Simulation summary

orthorhombic HfSeTe [I2₁2₁2₁, orthorhombic] by TPSS → onset of strong absorption (10 per μm) 2.030 eV, reflectance at 589 nm 28.99 %, refractive index at 589 nm 3.233, extinction coefficient at 589 nm 0.541, refractive index at 193 nm 1.623, extinction coefficient at 193 nm 1.092
rhombohedral Y₄SrSe₅ [R3̄m, rhombohedral], +1.5% shear strain between [0001] and [1-100] by r²SCAN → density of states within about 0.2 eV of the Fermi level 0.378 states/eV per atom, energy relative to the unstrained cell 1.056 meV/atom, shear stress 0.901 GPa
tetragonal Al₃Cd₄AgBa₂ [P4̄m2, tetragonal] by LDA → formation energy -0.24 eV per atom
monoclinic CSe₂ [C2/c, monoclinic] by r2SCAN+D3(BJ) → bulk modulus 7 GPa
monoclinic ordered Cs₀.₅K₀.₅ZnSb₀.₇₅P₀.₂₅ [Cm, monoclinic], +1.6% uniaxial strain along [001] by HSE → longest distance from Cs to its first shell of neighbours 4.576 Å, mean transverse strain -0.284 %
trigonal Ga₂CuAu₂La [P3̄m1, trigonal] by GGA-PBEsol → density of states within about 0.2 eV of the Fermi level 0.549 states/eV per atom
monoclinic ordered In₀.₂Ga₀.₈N [Cm, monoclinic], at 1.5 GPa by r²SCAN → lattice constant a 10.77 Å, lattice constant b 3.238 Å, lattice constant c 7.964 Å, density 6.369 g/cm³, mean distance to the nearest neighbour 1.961 Å, shortest distance from Ga to its first shell of neighbours 1.926 Å
trigonal ZnLiNaO₂ [P3m1, trigonal] by HSEsol → electron effective mass 0.32 electron masses
tetragonal ordered HfIrCoGa₀.₅Al₀.₅ [P4̄m2, tetragonal], -2.4% biaxial strain in the (001) plane, other dimensions held by MACE-MPA-0 (machine-learned potential) → energy relative to the unstrained cell 25.10 meV/atom, mean in-plane stress, positive in tension -12.05 GPa
tetragonal NiV [P4/mmm, tetragonal] by HSE (remark: doubtful: it includes the strain energy of another functional's geometry) → formation energy -0.12 eV per atom
monoclinic ordered Li₂Si₀.₅Ge₀.₅S₃ [Cm, monoclinic], +1.5% biaxial strain in the (001) plane by vdW-DF-cx → volume 20.4 Å³ per atom
tetragonal Al₂Cu₄MnMg [P4/mmm, tetragonal] by GGA-PBEsol (remark: not the ground state) → reflectance at 589 nm 57.73 %, refractive index at 589 nm 2.414, extinction coefficient at 589 nm 3.345, refractive index at 193 nm 0.993, extinction coefficient at 193 nm 2.014
trigonal ordered TiWS₀.₅Se₃.₅ [P3m1, trigonal] by SOGGA (remark: doubtful: it includes the strain energy of another functional's geometry) → formation energy -0.81 eV per atom
6H-ZnS, +2% biaxial strain in the (10-10) plane by PET-OMat-S (machine-learned potential) → volume 20.7 Å³ per atom; vs measured: unstrained ZnS (10-layer polytype, P63mc): volume 19.76 Å³/atom (diffraction)
triclinic ordered Sn₀.₅Ge₀.₅Se₀.₁₂₅S₀.₁₂₅Te₀.₇₅ [P1̄, triclinic] by HSE → calculated band gap 0.43 eV
orthorhombic ordered Sn₀.₁Ge₀.₃Si₀.₆ [Imm2, orthorhombic], +1.5% shear strain between [001] and [010] by optPBE-vdW → energy relative to the unstrained cell 0.956 meV/atom, shear stress 0.890 GPa